Computed values

formula  symmetry  case  theory  remark  calculated band gap [eV]  measured
Ti2Nb3Co5  P4/mmm  -  DFT-HSE06  -  0.0  -
Cs3Cl2Br  P-6m2, no. 187  +1.6% uniaxial strain along [0001]  GW (G₀W₀@PBE)  -  6.8  -
Pd3Cd  Pm-3m, no. 221  on the lattice of Pd3In  DFT-HSE06  -  0.0  -
ordered PbS0.5Se0.5  P4/mmm, no. 123  -  HSEsol  -  0.7  PbS0.5Se0.5 (alloy, Fm-3m): band gap 0.33 eV (300 K)
C38H40Cl6N6O2S2  P-1, no. 2  at 1 GPa  r²SCAN+D3(BJ)  -  0.7  -
BaCoC2O6  R-3m, no. 166  spins alternating (10-11) planes  HSE12s  doubtful: the cells may be in different spin or electronic states, so their differences needn't come from the stated change  6.0  -
BaLuCuS2Se  Cmcm, no. 63  on the lattice of BaLaCuS2Se  DFT-PBEsol  -  1.1  -
Ag  Fm-3m  +1.5% biaxial strain in the (111) plane  DFT-PBEsol  -  0.0  unstrained Ag (Fm-3m): band gap 0 eV (a metal, no gap)
Cu3AuSn6  R-3m, no. 166  on the lattice of Pd3AuSn6  DFT-HSE06  -  0.0  -
In6GaSb7  R3, no. 146  -  HISS  -  0.8  -
C22H15Br2O6P  P1, no. 1  -  HSE06+D3(BJ)  -  4.3  -
Sb4Te3  R-3m, no. 166  -  N12  -  0.0  -
PbSn4S5  R-3m, no. 166  +2.4% uniaxial strain along [0001]  vdW-DF2  -  0.0  -
BeHg3SeTe3  Amm2  at 1 GPa  B3PW91  -  0.9  -
FePdSe4  P-1, no. 2  -  DFT-HSE06  -  0.0  -
Ti5Rh  C2/m, no. 12  +3.38% shear strain between [001] and [010]  DFT-PBEsol  -  0.0  -